Task: estimate the LDA (VWN) result for Rh8Co (#139) (remark: doubtful: the run may have ended in a false, metastable or unconverged electronic or spin state).
Answer: density of states within about 0.2 eV of the Fermi level 1.394 states/eV per atom

Q: What does DFT (PBEsol) give for ordered CdS0.5Se0.5 (#166) (+1.5% shear strain between [1-100] and [11-20])?
A: The energy relative to the unstrained cell is 0.425 meV/atom and the shear stress is 0.439 GPa.

Q: What does hybrid DFT (HSE06) give for Ag6CdGa (#123) (on the lattice of Ag6ZnGa)?
A: The density of states within about 0.2 eV of the Fermi level is 0.279 states/eV per atom.

Q: What does DFT (PBEsol) give for YIr2Si2 (P4/nmm) (+2.4% uniaxial strain along [001])?
A: The volume is 16.5 Å³/atom.
When unstrained YIr2Si2 (P4/nmm) is measured, the volume is 16.12 Å³/atom (293 K, diffraction).

Q: What does hybrid DFT (HSE06) give for LaV2B2 (I4/mmm) (remark: doubtful: it includes the strain energy of another functional's geometry)?
A: The energy of formation is -0.25 eV/atom.

Q: What does DFT (LDA) give for Co2WSi2 (I4/mmm)?
A: The energy of formation is -0.28 eV/atom.

Task: estimate the SCAN+rVV10 result for NbS2 (#166).
Answer: calculated band gap 0.00 eV
Measurements on NbS2 (P63/mmc) find a band gap of 0 eV (a metal, no gap).

Q: What does MACE-MPA-0 (machine-learned potential) give for HfPdRuGa (#216)?
A: The bulk modulus is 178 GPa.

Q: What does PBEsol+DMFT give for Mn2FeAl (#225) (remark: not the ground state)?
A: The largest lasting moment of a d shell in the paramagnet is 2.075 μB and the largest instantaneous moment of a d shell is 2.642 μB.

Task: estimate the hybrid DFT (HSE06) result for Na2AlH5 (P4/mmm).
Answer: calculated band gap 2.94 eV

Task: estimate the PBEsol+DMFT result for ZrMn6GaPb5 (P-6m2) (on the lattice of ZrMn6GaGe5).
Answer: largest lasting moment of a d shell in the paramagnet 1.590 μB and largest instantaneous moment of a d shell 2.383 μB

Q: What does hybrid DFT (HSE06) give for Sr5N2Se2 (C2/m)?
A: The shortest distance from N to its first shell of neighbours is 2.489 Å and the longest distance from N to its first shell of neighbours is 2.811 Å.

Q: What does DFT (r2SCAN) give for Ca2PtAu (#38) (+2.4% uniaxial strain along [100]) (remark: doubtful)?
A: The energy relative to the unstrained cell is 2.289 meV/atom.

Task: estimate the HSE06+D3(BJ) result for C16H8N2 (P-1) (remark: doubtful: the cell isn't fully relaxed).
Answer: lowest optical phonon at the zone centre (negative if imaginary) 45.44 cm⁻¹

Q: What does DFT (PBEsol) give for Mg2SnSe4 (#121)?
A: The bulk modulus is 24 GPa.

Task: estimate the N12 result for Sn4SeS3 (Pm) (-1.2% biaxial strain in the (010) plane).
Answer: volume 24.3 Å³/atom

Task: estimate the SevenNet-l3i5 (machine-learned potential) result for CaPbCu4O6 (P21/m).
Answer: bulk modulus 58 GPa

Task: estimate the hybrid DFT (HSE06) result for Pb2SeTe (P4/mmm).
Answer: calculated band gap 0.53 eV
Measurements on PbSe0.5Te0.5 (alloy, Fm-3m) find a band gap of 0.3 eV (300 K, optical gap).

Task: estimate the DFT (PBEsol) result for Sc2VPO8 (#119).
Answer: volume 11.1 Å³/atom

Task: estimate the hybrid DFT (HSE06) result for SnB2VO6 (R-3) (-1.6% uniaxial strain along [0001]).
Answer: largest spin moment on one atom 0.999 μB, energy relative to the unstrained cell 0.914 meV/atom and uniaxial stress, positive in tension -1.418 GPa

Task: estimate the PET-OMat-S (machine-learned potential) result for Ag3AuZn (#15).
Answer: lowest optical phonon at the zone centre (negative if imaginary) 29.91 cm⁻¹

Task: estimate the SCAN+rVV10 result for Pb3Hf2S7 (#139) (remark: doubtful: the result may have an error that comes from the set-up or the analysis).
Answer: mean electron mass 0.30 m_e

Q: What does hybrid DFT (HSE06) give for N-Nb2O5 (C2/m)?
A: The shortest distance from O to its first shell of neighbours is 1.736 Å.

Q: What does HISS+SOC give for WCo3Si5 (#119) (+1.6% biaxial strain in the (001) plane)?
A: The calculated band gap is 0.00 eV.

Q: What does DD-RSH-CAM give for C2H6O6 (#14)?
A: The calculated band gap is 8.50 eV.

Q: What does rVV10 give for ZrTi3S8 (P2/m)?
A: The volume is 21.1 Å³/atom.

Task: estimate the DFT (PBEsol) result for FeAsO4 (C2).
Answer: largest spin moment on one atom 3.877 μB
Experimentally, FeAsO4 (P21/c) has an ordered moment of 4.01 μB (for Fe, 4.2 K, time-of-flight neutron powder diffraction).

Q: What does r2SCAN+D3(BJ) give for C5H5BO4 (P21/c) (+2.4% biaxial strain in the (001) plane)?
A: The hole mass (harmonic mean over directions) is 2.607 m_e.

Q: What does DFT (r2SCAN) give for Ni3In4Sn (#99) (+1.5% uniaxial strain along [110]) (remark: doubtful)?
A: The density of states within about 0.2 eV of the Fermi level is 0.467 states/eV per atom.

Q: What does DFT (PBEsol) give for Cr5Te6Se2 (#12)?
A: The net moment is 1.09 μB/atom.

Q: What does DFT (LDA) give for rock salt YSe (#225) (at 1.5 GPa)?
A: The density of states within about 0.2 eV of the Fermi level is 0.507 states/eV per atom and the mean Fermi velocity is 8.286 10⁵ m/s.

Q: What does hybrid DFT (HSE06) give for KBaAs (#216) (on the lattice of KBaSb)?
A: The Poisson's ratio (Hill average) is 0.212, the longitudinal speed of sound in a polycrystal is 2.725 km/s, the transverse speed of sound in a polycrystal is 1.647 km/s and the elastic Debye temperature is 150.6 K.